Computed values

formula & symmetry & case & lab value & method & remark & result \\
\hline
ScGa2AlO6 & Cm & at 3 GPa & - & GGA-PBE & - & hole mass (harmonic mean over directions) 2.801 m_e \\
BaSrCa2Ti4O12 & I4/mmm & +2% biaxial strain in the (001) plane & - & PBE0+D3(BJ)-ATM & - & calculated band gap 3.9 eV \\
Hg3Sb2 & Pn-3m & - & - & r2SCAN meta-GGA & doubtful & density of states within about 0.2 eV of the Fermi level 0.402 states/eV per atom \\
PtCoSi & Pm & - & - & RPBE & - & calculated band gap 0.0 eV \\
BiVAs2Br2 & Pmm2 & - & - & optB88-vdW & - & volume 29 Å³/atom \\
Ge2S3Se & - & 2D sheet & - & r2SCAN meta-GGA & - & hole mass (harmonic mean over directions) 0.355 m_e \\
VSnPtSe6 & P3m1 & - & - & rev-vdW-DF2 & - & density of states within about 0.2 eV of the Fermi level 0.367 states/eV per atom; spin polarisation near the Fermi level 70.23 %; largest spin moment on one atom 1.422 μB \\
Zr3WRu2Si3 & Amm2 & +3% biaxial strain in the (001) plane & - & GGA-PBE & - & longest distance from Ru to its first shell of neighbours 3.083 Å; strain normal to the (001) plane -2.147 % \\
Cd3ZnSe4 & P-43m & - & - & Stillinger-Weber (force field) & without LO-TO splitting & highest zone-center phonon 297 cm-1 \\
Ti2TaNi2PdGe3 & Amm2 & -1.5% biaxial strain in the (001) plane & - & vdW-DF & - & energy relative to the unstrained cell 5.300 meV/atom; mean in-plane stress, positive in tension -3.763 GPa \\
Ruddlesden–Popper Sr3Ti2O7 & I4/mmm & +2% biaxial strain in the (001) plane & - & GGA-PBE & - & hole mass (harmonic mean over directions) 1.466 m_e; energy relative to the unstrained cell 8.212 meV/atom; mean in-plane stress, positive in tension 4.880 GPa \\
Sc2Ga2As3N & I4/mmm & - & - & MACE-MPA-0 (machine-learned potential) & - & formation energy -0.6 eV/atom \\
Cu3FeSb2 & P4mm & - & - & GGA-PBE & - & formation energy 0.1 eV/atom \\
Ba2PbSn3O9 & P4/mmm & - & - & GGA-PBE & - & electron effective mass 0.18 m_e \\
SrNb3S6 & R3m & - & - & MACE-MPA-0 (machine-learned potential) & - & formation energy -1.0 eV/atom \\
Cr6Cu2CN & Fm-3m & +3.6% biaxial strain in the (111) plane, other dimensions held & - & GGA-PBEsol & - & mean distance to the nearest neighbour 2.071 Å; shortest distance from Cr to its first shell of neighbours 1.914 Å; longest distance from Cr to its first shell of neighbours 1.935 Å \\
MgGeO2 & P4mm & - & - & DFT-LDA & - & formation energy -2.0 eV/atom \\
HfTi3Si4 & Pm & - & - & DFT-LDA & - & volume 15 Å³/atom \\
CuAgInSn & P3m1 & - & - & GGA-PBEsol & - & volume 21 Å³/atom \\
Nb3TaSi8 & C222 & - & - & PET-OMat-S (machine-learned potential) & - & lowest optical phonon at the zone centre (negative if imaginary) 141.7 cm⁻¹ \\
HfSnSe4 & R-3m & - & - & GGA-PBEsol & - & formation energy -0.6 eV/atom \\
MoSiC2 & P6_3mc & - & - & GGA-PBE & - & volume 12 Å³/atom \\
hafnium zirconate & P-4m2 & +2.4% biaxial strain in the (001) plane, other dimensions held & - & SCAN & - & calculated smallest direct gap 4.464 eV \\
ScZnSi & P-6m2 & - & - & r2SCAN meta-GGA & - & density of states within about 0.4 eV of the Fermi level 0.401 states/eV per atom; highest zone-centre vibration of the computed cell 358.0 cm⁻¹ \\
InSe & - & sheet & - & GGA-PBEsol & - & lowest optical phonon at the zone centre (negative if imaginary) 65.88 cm⁻¹ \\
Cu2CdTiS4 & I-42m & - & - & GGA-PBEsol & - & calculated smallest direct gap 0.814 eV \\
HfTiTa2Si8 & Pm & -1.2% biaxial strain in the (001) plane & - & PET-OMAD-S (machine-learned potential) & - & volume 15 Å³/atom \\
thallium arsenic selenide & R3m & +2% biaxial strain in the (10-10) plane & - & GGA-PBE & - & electron effective mass 0.43 m_e \\
Hf3ZrO8 & P-4m2 & - & - & GW (G0W0 from PBE) & - & calculated band gap 6.1 eV \\
LaAlTa2O8 & C2 & +1% biaxial strain in the (100) plane & - & r2SCAN meta-GGA & doubtful & hole mass (harmonic mean over directions) 2.813 m_e \\
β-Ge3N4 & P63/m & started as P63/m & Ge3N4 (Fd-3m): refractive index = 2.4 (Brillouin scattering combined with laser ultrasonics) & GGA-PBE & - & lowest optical phonon at the zone centre (negative if imaginary) 106.2 cm⁻¹; mean electronic relative permittivity 5.201; long-wavelength refractive index (mean over directions) 2.280 \\
TaMoIrAg & Pmm2 & - & - & GGA-PBE & without LO-TO splitting & highest zone-center phonon 225 cm-1 \\